| Compound | Space group | Case | observed | Theory | Remark | Result |
|---|---|---|---|---|---|---|
| HfZrO4 | Cmmm | (100) surface, 6.8 Å film | - | DFT (PBE) | - | valence band maximum below the vacuum level 7.39 eV |
| 6H-SZn(10-10) surface | - | 4.4-Å-thick slab | SZn (phase not stated): electron affinity = 3.9 eV (300 K) | DFT (PBE) | - | electron affinity χ 4.22 eV |
| Ge<sub>3</sub>Si<sub>2</sub>Sn(010) surface | Imm2 | H-capped slab of thickness 6.1 Å | - | PET-MAD-S 1.6 (machine-learned potential) | - | surface formation energy with respect to the bulk and H<sub>2</sub> molecules 0.326 J/m^2 |
| TiO2 | Pnma | Nb substituting for Ti, 1 in 8 | undoped TiO2 (anatase, I41/amd): band gap = 3.2 eV | DFT (PBEsol) | - | calculated largest gap near E<sub>F</sub> 2.781 eV; calculated ε(lowest unoccupied) − ε(highest occupied) 0.000 eV |
| NiAs-type BiNi(10-10) surface | - | 3.6-Å-thick slab | - | MACE-MPA-0 (machine-learned potential) | - | surface energy σ 0.65 J/m^2 |
| AlO<sub>6</sub>ScY<sub>2</sub>(11-20) surface | P-6m2 | 7.0-Å-thick slab | - | LAK | doubtful: it includes the strain energy of another functional's geometry | surface energy σ 1.21 J/m^2 |
| Cu<sub>2</sub>FeGeS<sub>4</sub> | Fmm2 | - | - | DFT (PBEsol) | - | calculated ε(lowest unoccupied) − ε(highest occupied) 0.125 eV |
| ordered Ge<sub>0.5</sub>Si<sub>0.5</sub>O<sub>2</sub>(001) surface | P2<sub>1</sub>/c | 9.4-Å-thick slab | - | DFT (PBEsol) | - | average nearest-neighbor distance 1.739 Å; z<sub>max</sub> − z<sub>min</sub> of the slab's atomic positions 8.839 Å; minimum interatomic distance 1.648 Å |